{"formula": "cubic perovskite CsAuBr₃", "xc": "rev-vdW-DF2", "volume per atom [Å3/atom]": 31.4}
{"formula": "Sc₂SbBr₂", "sg": "No. 164", "xc": "PBEsol", "volume per atom [Å3/atom]": 26.7}
{"formula": "NbCu₂", "sg": "No. 191", "case": "non-spin-polarized", "xc": "r2SCAN", "volume per atom [Å3/atom]": 13.5}
{"formula": "TaMoB₂", "sg": "No. 38", "xc": "r2SCAN", "volume per atom [Å3/atom]": 10.8}
{"formula": "DyTaN₂", "sg": "No. 62", "xc": "r2SCAN", "volume per atom [Å3/atom]": 12.5}
{"formula": "Li2Ge2Te3", "sg": "R-3m", "xc": "HSE06+D3", "volume per atom [Å3/atom]": 23.4}
{"formula": "D022 VPt3", "sg": "I4/mmm", "xc": "r2SCAN", "volume per atom [Å3/atom]": 14.7, "lab value": "volume = 14.36 Å³/atom (diffraction)"}
{"formula": "CuAlS2", "sg": "P41212", "xc": "HSE06", "volume per atom [Å3/atom]": 19.6, "lab value": "CuAlS2 (I-42d): volume = 18.38 Å³/atom (diffraction)"}
{"formula": "anti-bixbyite Mg₃P₂", "xc": "r2SCAN", "volume per atom [Å3/atom]": 21.7, "lab value": "volume = 21.65 Å³/atom (diffraction)"}
{"formula": "TlGeTe₂", "sg": "No. 113", "xc": "r²SCAN+rVV10", "volume per atom [Å3/atom]": 34.6}
{"formula": "CaCu₂O₂", "sg": "No. 92", "xc": "r²SCAN+U", "volume per atom [Å3/atom]": 13.7}
{"formula": "Si2Te3", "sg": "P1", "xc": "HSE06", "volume per atom [Å3/atom]": 37.8}
{"formula": "SrWON₂", "sg": "No. 38", "xc": "rev-vdW-DF2", "volume per atom [Å3/atom]": 13.1}
{"formula": "Ac₄AsS₃", "sg": "No. 65", "xc": "r2SCAN", "volume per atom [Å3/atom]": 29.6}
{"formula": "Si₅As₂", "sg": "No. 63", "xc": "r2SCAN", "volume per atom [Å3/atom]": 21.9}
{"formula": "PtGa₂Te₄", "sg": "No. 87", "xc": "HSE06+D3", "volume per atom [Å3/atom]": 26.8}